How well do first-principles methods describe C3H6N4O5 (P21/c)?

### Volume
| source | value | notes |
|---|---|---|
| lab | 9.17 Å³/atom | 103 K, diffraction |
| r2SCAN+rVV10 | 8.74 Å³/atom | calculated |